Task: estimate the PET-MAD-S 1.6 (machine-learned potential) result for BaCa₂Zn₂Ga₂(11-20) (space group R-3m) (slab thickness = 6.8 Å).
Answer: surface energy σ 0.80 J/m^2

Q: What does HISS+SOC give for TaVMoC₂(11-20) (space group R3m) (slab thickness = 7.6 Å)?
A: The theoretical bandgap is 0.00 eV.

Q: What does r²SCAN give for CsBiSTe(11-20) (space group R3m) (slab thickness = 13.0 Å)?
A: The ionization potential (IP) is 4.20 eV.

Task: estimate the r²SCAN result for Mg-site Na in MgMoF₅ (space group C2/c) (substitution level 1/4) (remark: not the ground state).
Answer: unit-cell parameter a 8.737 angstrom, b lattice parameter 6.504 angstrom, c 7.613 angstrom, ⟨d_NN⟩ (dopant site, 5-fold coordination) 2.272 angstrom and volume change per atom 3.950 %

Q: What does r²SCAN give for a (001) surface slab of SrIr₄Ga₂Ge₄ (around 9 Å in thickness, indices relative to the ordered structure's axes, outermost Ge exchanged for Si)?
A: The workfunction is 4.71 eV.

Q: What does r²SCAN give for MnSb2O6 (space group P-31m)?
A: The maximum atom-resolved spin moment is 4.490 Bohr magnetons.
When MnSb2O6 (P321) is measured, the ordered moment is 4.12 μB (for Mn, 6 K, neutron powder diffraction).

Task: estimate the SevenNet-l3i5 (machine-learned potential) result for Ca₃Zn₅Ru₂O₁₂ (space group R32).
Answer: mean atomic volume 12.2 Å3/atom

Task: estimate the optPBE-vdW result for 4H-niobium(IV) selenide.
Answer: DOS within ~0.4 eV of E_F 0.762 states/eV per atom